{"compound": "Tl2MoSe4", "space_group": "Pnma", "method": "a Pourbaix diagram (r²SCAN+rVV10, with tabulated energies of ions and oxides)", "worst-case fractional loss of atoms except O and H by dissolution or volatilisation at pH 1 for potentials from −0.7 to 0.7 V [%]": 100, "Pilling–Bedworth ratio for the O-containing solids formed at the material's least stable point from −0.7 to 0.7 V at pH 1": 0.0, "worst-case Pourbaix instability (pH = 1, E = −0.7 to 0.7 V) [eV per atom]": 0.67}
{"compound": "FePdF6", "space_group": "R-3", "method": "a test of r²SCAN+U's magnetic order (no splitting calculated)", "mean AM spin splitting at the HSE06 level [eV]": 0.000}
{"compound": "Sc3Hf2Ga3", "space_group": "P63/mcm", "system": "non-spin-polarized", "method": "r2SCAN", "crystallographic density D_x [g/cc]": 7.11, "cohesion energy [eV per atom]": 4.70, "density of states at the Fermi energy [per eV per atom]": 0.87}
{"compound": "Tl2Hg2Se3S", "space_group": "P1", "method": "r²SCAN+rVV10", "crystallographic density D_x [g/cc]": 7.70, "energy above the convex hull of competing phases [meV per atom]": 35, "cohesion energy [eV per atom]": 2.45}
{"compound": "Na2CeO3 (sodium cerate)", "space_group": "Cmmm", "system": "non-spin-polarized", "method": "r2SCAN", "E_form [eV per atom]": -2.66}
{"compound": "(SeOCl2)2(Cl2)", "space_group": "P-1", "method": "r2SCAN", "high-frequency relative permittivity": 3.11}
{"compound": "LuPaRh2", "space_group": "P21/c", "method": "PBEsol", "crystallographic density D_x [g/cc]": 12.91, "density of states at the Fermi energy [per eV per atom]": 0.81}
{"compound": "TlAuS2", "space_group": "P4bm", "method": "r²SCAN+rVV10", "net magnetization [μ_B/atom]": 0.00}
{"compound": "Na2Li3B5O10", "space_group": "P21/c", "system": "gap: HSE06, wavelength: 589, thickness: 500", "method": "r²SCAN with independent particles and HSE06's gap, at long wavelengths", "static refractive index in the independent-particle approximation": 1.56, "independent-particle birefringence Δn in the long-wavelength limit": 0.107}
{"compound": "Ba6Mg7H26", "space_group": "Immm", "method": "r2SCAN", "E_form [eV per atom]": -0.49}
{"compound": "Lu3AlO6", "space_group": "R-3", "method": "HSE06", "E_form [eV per atom]": -3.53}
{"compound": "1T-lithium titanium disulfide", "space_group": "P-3m1", "method": "HSE06", "theoretical E_gap [eV]": 1.42}
{"compound": "Na2TiTeO6", "space_group": "P21/c", "method": "r2SCAN", "crystallographic density D_x [g/cc]": 4.84, "energy above the convex hull of competing phases [meV per atom]": 18, "cohesion energy [eV per atom]": 4.73}
{"compound": "YTiSi", "space_group": "P4/nmm", "method": "PBE", "crystallographic density D_x [g/cc]": 4.43, "energy above the convex hull of competing phases [meV per atom]": -8, "cohesion energy [eV per atom]": 5.36, "density of states at the Fermi energy [per eV per atom]": 0.84}
{"compound": "LiMnRhO4", "space_group": "Imma", "method": "r²SCAN+U+rVV10", "E_form [eV per atom]": -1.72}
{"compound": "LiCoAl2", "space_group": "Fm-3m", "method": "PBE", "E_form [eV per atom]": -0.38}
{"compound": "K3ZnP2H", "space_group": "Cm", "method": "r2SCAN", "cell volume per atom [Å3/atom]": 32.3}
{"compound": "WMoCl6", "space_group": "C2", "system": "transition: Curie", "method": "r²SCAN linear response, mean field", "linear-response mean-field estimate of the Curie point [K]": 471}
{"compound": "WOs2Rh2", "space_group": "Cmcm", "method": "r2SCAN", "cell volume per atom [Å3/atom]": 14.2}
{"compound": "Cs2PbSn", "space_group": "C2/c", "method": "r²SCAN+rVV10", "cell volume per atom [Å3/atom]": 47.1}
{"compound": "LuPaPt2", "space_group": "Fm-3m", "method": "r2SCAN", "crystallographic density D_x [g/cc]": 15.76, "cohesion energy [eV per atom]": 6.51, "density of states at the Fermi energy [per eV per atom]": 1.391}
{"compound": "WMoC2", "space_group": "P-6m2", "method": "PBE", "cell volume per atom [Å3/atom]": 10.5}
{"compound": "Cs3NiO2(O2)2", "space_group": "P-1", "method": "r²SCAN+U", "E_form [eV per atom]": -1.10}
{"compound": "LuMgAl", "space_group": "Imma", "method": "PBE", "cell volume per atom [Å3/atom]": 21.8}